YNiC2 [Amm2, #38], -2% equibiaxial strain in (001) / LAK / volume 12.2 Å³ per atom
SnGeO4 [Pnc2, #30], under biaxial strain of +3% in the (001) plane, other dimensions fixed / r2SCAN / mean distance to the nearest neighbour 1.936 Å / shortest distance from O to its first shell of neighbours 1.900 Å / longest distance from O to its first shell of neighbours 2.116 Å
MgZnO2 [Pmc2_1, #26] / r2SCAN / volume 11.8 Å³ per atom
Zr3Te2S [R32], -0.8% biaxial strain in the (0001) plane / BLYP / volume 23.4 Å³ per atom
Sc4InAlN6 [C2/m, #12], -2% uniaxial strain parallel to [001] / PBE (remark: doubtful) / static dielectric constant 49.9
Cs2SiF6 [Fm-3m, #225] / PBE (remark: doubtful) / lowest optical phonon at the zone centre (negative if imaginary) 56.78 cm⁻¹
SrZrO2 [R3m] / PBEsol / calculated smallest direct gap 0.660 eV
calcite-type InBO3 [R-3c] / LDA / volume 10.3 Å³ per atom; vs experiment: volume = 10.36 Å³/atom (296 K, diffraction)
NaNbO3 [R3m, #160] / rSCAN / electron effective mass 0.77 electron masses
SnZnSeTe [P3m1] / PBE / hole mass (harmonic mean over directions) 0.477 m_e
AuVO2 [R-3m, #166] / MACE-MPA-0 (machine-learned potential) / volume 17.4 Å³ per atom
Cs2PdBr4 [P4/mmm, #123] / RPBE / volume 50.1 Å³ per atom
TiO2(B) [C2/m, #12] / Buckingham (force field) / volume 11.9 Å³ per atom; vs experiment: TiO2 (P42/mnm): volume = 10.41 Å³/atom (diffraction)
Ge2As2STe4 [R3m, #160] / LDA / calculated smallest direct gap 0.475 eV
TiSi7C8 [P3m1], -1.5% biaxial strain in the (0001) plane / PBEsol / calculated band gap 0.65 eV
Na4LiBr5 [I4/mmm], -1% uniaxial strain along [001] / PBE / lowest optical phonon at the zone centre (negative if imaginary) -104.5 cm⁻¹ / mean electronic relative permittivity 2.922
PbZrO3 [Amm2], +1.6% biaxial strain in the (001) plane / r2SCAN / volume 14.9 Å³ per atom; vs experiment: unstrained PbZrO3 (Amm2): volume = 14.36 Å³/atom (diffraction)
Cs3NiGa4 [Pmmn] / PBE / largest spin moment on one atom 0.000 μB
Cs2AuInI6 [Pmn2_1, #31] / MACE-MPA-0 (machine-learned potential) / volume 46.6 Å³ per atom
FeMo2 [P-3m1, #164], P-3m1 ordering, 42% unlike pairs / PET-OMat-S (machine-learned potential) / energy relative to the P-3m1 order with 67% unlike pairs -28.46 meV/atom
Sr2MgWO6 [I4/m], +1.6% uniaxial strain along [001] / PBEsol / lattice constant a 5.530 Å / lattice constant c 8.098 Å / density 6.430 g/cm³ / mean distance to the nearest neighbour 2.072 Å / shortest distance from O to its first shell of neighbours 1.921 Å / longest distance from O to its first shell of neighbours 2.108 Å; vs experiment: unstrained Sr2MgWO6 (I4/m): a = 5.588, c = 7.949 Å (295 K, X-ray diffraction)
Na6Cl5Br [Cmmm, #65], -1% equibiaxial strain in (010) / rev-vdW-DF2 / hole mass (harmonic mean over directions) 1.302 m_e
α-CsPbI3 [Pm-3m, #221] / PBE / density 4.550 g/cm³ / mean distance to the nearest neighbour 3.469 Å / lattice constant a 6.408 Å / mean distance from the I site to its 2 nearest neighbours 3.204 Å; vs experiment: a = 6.289 Å (cubic perovskite)
Sr2InTaN4 [C2/m] / PBE / hole mass (harmonic mean over directions) 0.474 m_e
MgCdBr4, two-dimensional crystal / PBE+D3 (remark: without LO-TO splitting) / highest zone-center phonon 295 cm⁻¹
HfVSn2S8 [C2/m, #12] / r2SCAN / largest spin moment on one atom 0.947 μB
In4PBi3 [Amm2, #38], uniaxial ε_[010] = +1%, ε_⊥ = 0 / LDA / density of states within about 0.2 eV of the Fermi level 0.451 states/eV per atom / energy relative to the unstrained cell 0.334 meV/atom / uniaxial stress, positive in tension 0.663 GPa
Pt2AgZn [Pmmm, #47] / PET-MAD-S 1.6 (machine-learned potential) / volume 15.4 Å³ per atom
HfSiO4 [P-4m2, #115], under an applied pressure of 20 GPa / HSE06@PBE / calculated smallest direct gap 4.337 eV
GeSnCl4, two-dimensional crystal, constrained to the CdSnCl4 lattice / HSE03 / calculated smallest direct gap 3.489 eV
Sr2TiMnTe6 [P-3m1, #164] / PBEsol / volume 28.7 Å³ per atom
BaYbPI [R3m, #160] / MACE-MPA-0+D3(BJ) (machine-learned potential) / formation energy -1.64 eV per atom